Calculated properties

Calculations on MgYLu₂O (No. 123) with DFT-PBEsol yield an atomic volume of 21 Å3/atom. With vdW-DF-cx, we obtain for AuMgCu₂ (No. 123) a formation energy from the elements of -0.2 eV per atom. Calculations on Ba₂SrAs₂ (No. 164) with DFT (LDA) yield an atomic volume of 34 Å3/atom. Calculations on ZnHg₃SeTe₃ (No. 160) with MS-B86bl yield an atomic volume of 32 Å3/atom. Calculations on BaRaPdO₃ (No. 15) with GAM yield a density of states N(E) averaged over approximately EF ± 0.4 eV of 0.343 states/eV per atom. Calculations on In2Ga3AlP2As4 (P1) with DFT (LDA) yield an electron effective mass of 0.06 m_e. With HISS, we obtain for Mg₃Nb₂O₈ (No. 12) (-3% axial strain in the [001] direction) a theoretical smallest direct gap of 7.036 eV, an energy relative to the unstrained structure of 5.212 meV atom⁻¹ and a uniaxial stress (tension positive) of -4.724 GPa. Calculations on TaV₃Ga₄ (No. 8) with DFT-r2SCAN yield a ρ of 8.765 g/cm^3, an average nearest-neighbor distance of 2.552 Å, a lattice constant a of 5.461 Å, a lattice parameter b of 8.766 Å, a c lattice constant of 5.357 Å and a lattice angle β of the conventional cell of 115.2 °. With LC-ωPBE+SOC, we obtain for Ga7P2As2Sb3 (I-4m2) (on the lattice of In7P2As2Sb3) a theoretical bandgap energy of 3.1 eV. With DFT-HSE06, we obtain for Be₂Zn₂Te₃Se (No. 6) (remark: doubtful: it includes the strain energy of another functional's geometry) a ΔE_mix vs. Pmc21 BeZnTe₂ and Pmc21 BeZnSe₂ of 31.45 meV atom⁻¹. Calculations on Mo₃SSe₄Te (No. 8) with r2SCAN+D3(BJ) (remark: without LO-TO splitting) yield a highest phonon wavenumber at q = 0 (without LO–TO splitting) of 400 1/cm. Calculations on KHI₂ (No. 140) with DFT-r2SCAN yield an ω_max(Γ) of the simulation cell of 753.3 1/cm. Calculations on CsBrF₂ (No. 58) with DFT-PBEsol (remark: doubtful) yield an electron effective mass of 2.33 m_e. With MS-B86bl, we obtain for Te₃SeO₈ (No. 5) (remark: doubtful: the cell and its end members may not have kept one structure) a ΔE_mix vs. P41212 TeO₂ and P41212 SeO₂ of 3.51 meV atom⁻¹. Calculations on AuAg₅ (No. 189) with DFT-HSE06 (remark: doubtful: it includes the strain energy of another functional's geometry) yield a formation energy from the elements of 0.0 eV per atom. With AM05, we obtain for TiMo₃ (No. 123) an atomic volume of 15 Å3/atom. Calculations on Ge₂N₂O (No. 36) (-1% axial strain in the [010] direction) with DFT-PBEsol yield an atomic volume of 14 Å3/atom. In the lab, unstrained Ge2N2O (Cmc21) shows a volume of 13.68 Å³/atom (diffraction). With r2SCAN+D3(BJ), we obtain for ZrTi₃Te₈ (No. 166) (-1% axial strain in the [11̄00] direction) a strain averaged over the two transverse directions of 0.232 %. Calculations on Ga₇P₂Sb₅ (No. 160) with DFT-PBEsol yield an atomic volume of 26 Å3/atom. With MACE-MPA-0 (machine-learned potential), we obtain for SrPd₂In (No. 166) a Voigt–Reuss–Hill shear modulus of 23.38 GPa, an isotropic Young's modulus in the Voigt–Reuss–Hill (VRH) scheme of 59.86 GPa, an elastic modulus C11 of 106.2 GPa, an elastic modulus C12 of 44.90 GPa, an elastic modulus C13 of 20.35 GPa and an elastic modulus C33 of 55.73 GPa. With DFT-HSE06, we obtain for MoFe₃Si₂ (No. 123) (+0.8% axial strain in the [001] direction) a theoretical bandgap energy of 0.0 eV. Calculations on ScSb₃Se₄TeS (No. 6) with r2SCAN+D3(BJ)-ATM yield an atomic volume of 27 Å3/atom. With DFT-HSE06, we obtain for SrCa₂Zn₂ (No. 65) a compression modulus of 23 GPa. With DFT-r2SCAN, we obtain for AuSn (Fm-3m) a formation energy from the elements of -0.1 eV per atom. Experimentally, AuSn (Δ, P63/mmc) has a formation enthalpy of -30.45 kJ/mol (273 K). Calculations on Pd3Ga2 (I4/mmm) with vdW-DF-C09 yield a density of states N(E) averaged over approximately EF ± 0.2 eV of 0.334 states/eV per atom. With r2SCAN+D3(BJ), we obtain for Ca₂CdIBr₅ (No. 8) (uniaxial [010] strain of +2.4%, laterally clamped) a theoretical bandgap energy of 3.3 eV. With rev-vdW-DF2, we obtain for FrRb2Ag3Bi2 (R-3m) an atomic volume of 36 Å3/atom. Calculations on WMo₂Cr (No. 216) (under biaxial strain of -1.5% in the (001) plane) with DFT-PBEsol yield an energy relative to the unstrained structure of 12.11 meV atom⁻¹ and an avg. in-plane stress (+ = tension) of -8.831 GPa. Calculations on Ti₆PdSn₂ (No. 189) with BEEF-vdW yield an atomic volume of 18 Å3/atom. With DFT-r2SCAN, we obtain for K₄Pb₂Bi₃Sb (No. 8) a density of states N(E) averaged over approximately EF ± 0.4 eV of 0.425 states/eV per atom, an ω_max(Γ) of the simulation cell of 142.1 1/cm and a ΔE_mix vs. Ibam K₂PbSb₂ and Ibam K₂PbBi₂ of 0.504 meV atom⁻¹. With PET-MAD-S 1.6 (machine-learned potential), we obtain for ReB2-type ruthenium diboride a softest optical mode frequency at q = 0 (negative if unstable) of 167.8 1/cm. Calculations on TaNb₄Mo (No. 65) (-1% axial strain in the [100] direction) with DFT-r2SCAN yield a theoretical bandgap energy of 0.0 eV.